Simulation summary

Calculations on CoRhF$_5$ (space group C2/c) with PBE+U yield a ΔH$_f$ of -2.02 eV/atom. Calculations on PtNiAl4 (space group I422) with DFT (r2SCAN) (remark: doubtful: it includes the strain energy of another functional's geometry) yield a ΔH$_f$ of -0.59 eV/atom. With PET-OMat-S (machine-learned potential), we obtain for InAlN2 (space group Cm) (Cm order with 54% unlike pairs) a ΔH$_f$ of -0.63 eV/atom. Calculations on Hg$_2$ZnTe$_3$ (space group C2) (+1% strain along [001], no Poisson relaxation) with DFT-PBEsol yield a strain energy per atom of 0.521 meV atom⁻¹ and a stress along the uniaxial loading direction (positive for tension) of 0.621 GPa. With PBE+D3(BJ), we obtain for Cs₂RbInF₆ (space group Fm3̄m, No. 225) (-4.5% uniaxial strain along [111], other dimensions held) (remark: doubtful) a hole effective mass m$_h$* harmonically averaged over directions of 1.721 m0. With DFT (r2SCAN), we obtain for TaNbN (space group P31m) a ΔH$_f$ of -1.07 eV/atom. Calculations on O1-NiO$_2$ ((0001) plane strained biaxially by +1%) with PBE+D3(BJ) yield an a-axis lattice constant of 2.846 Å, a lattice constant c of 4.347 Å, a calculated density of 4.938 g/cm3, a mean nearest-neighbour distance of 1.889 Å, a minimum first-shell distance around Ni of 1.889 Å and a distance from nickel to the furthest atom in its first coordination sphere of 1.889 Å. Calculations on FeCoPtMn (space group Pmmm) with BLYP (remark: not the ground state) yield a DOS within ~0.2 eV of E$_F$ of 1.510 states/eV per atom, an average v$_F$ of 2.602 10⁵ m/s, a spin polarization near the Fermi level of 42.00 % and a maximum atom-resolved spin moment of 2.005 Bohr magnetons. Calculations on In2GaAlO6 (space group R3) with r²SCAN+D4 yield an average electron effective mass of 0.26 m0. With DFT-PBEsol, we obtain for Cu2ZnSnS4 (space group I-42m) a ΔH$_f$ of -0.49 eV/atom. Measurements on Cu2ZnSnS4 (I-4) find a formation enthalpy of -468 kJ/mol (at 298 K, by reaction calorimetry from simple sulphides). Calculations on SnSiO$_4$ (space group P2) (under uniaxial strain of -1% in the [010] direction) with PBEsol+D3 yield a calculated minimum direct band gap of 2.106 eV. Calculations on InAlO$_3$ (space group C2/m) with HSE06@PBE yield a calculated band gap E$_g$ of 4.27 eV. With DFT-PBEsol, we obtain for SnGeSi$_2$O$_8$ (space group C2) (under uniaxial strain of -0.8% in the [100] direction) an atomic volume of 15.3 Å³ per atom. With LAK, we obtain for Ba2FeTaO6 (space group P4/mmm) (+1.5% shear strain between [001] and [110]) a DOS within ~0.2 eV of E$_F$ of 0.089 states/eV per atom, a spin polarization near the Fermi level of -42.65 % and a maximum atom-resolved spin moment of 4.100 Bohr magnetons. With DFT-PBEsol, we obtain for HgZn$_2$SeTe$_2$ (space group P3m1) ((0001) plane strained biaxially by -2.4%) a frequency of the lowest Γ-point optical mode (negative values denote imaginary frequencies) of 21.56 cm⁻¹. Calculations on Al3InP4 (space group P-43m) (+0.5% biaxial strain in the (001) plane) with DFT-PBEsol yield a calculated density of 3.062 g/cm3, a mean nearest-neighbour distance of 2.399 Å, a minimum first-shell distance around Al of 2.382 Å, a distance from aluminum to the furthest atom in its first coordination sphere of 2.382 Å and an out-of-plane strain normal to (001) of -0.535 %. With DFT-PBE, we obtain for an atomically thin sheet of BSb (in-plane ε$_{xx}$ = ε$_{yy}$ = +1.2%) a strain energy per atom of 6.486 meV atom⁻¹ and an avg. in-plane σ$_{2D}$ (tension > 0) of 1.426 N/m. With DFT-PBE, we obtain for Ag2CoSn (space group Fm-3m) a DOS within ~0.2 eV of E$_F$ of 1.033 states/eV per atom, an average v$_F$ of 2.868 10⁵ m/s, a spin polarization near the Fermi level of -67.81 % and a maximum atom-resolved spin moment of 1.461 Bohr magnetons. With DFT-PBE, we obtain for Y$_3$Hf$_3$CoHg$_2$ (space group Amm2) a DOS within ~0.2 eV of E$_F$ of 1.258 states/eV per atom. Calculations on AgGaO$_2$ (space group P3m1) with DFT-PBEsol yield a ΔH$_f$ of -0.99 eV/atom. With LDA+U, we obtain for TiAlI6 (space group R3) a net magnetic moment μ of 0.12 μ_B/atom. Calculations on MgHg$_2$S$_3$ (space group P3m1) with HSE06@PBE yield a calculated minimum direct band gap of 1.185 eV. Calculations on InAu$_3$Se$_2$ (space group Pmmm) with DFT (LDA) yield a frequency of the lowest Γ-point optical mode (negative values denote imaginary frequencies) of -104.7 cm⁻¹. Calculations on BiVS$_4$ (space group P-6m2) (under uniaxial strain of -1.2% in the [1-100] direction) with DFT (LDA) yield a calculated band gap E$_g$ of 0.00 eV.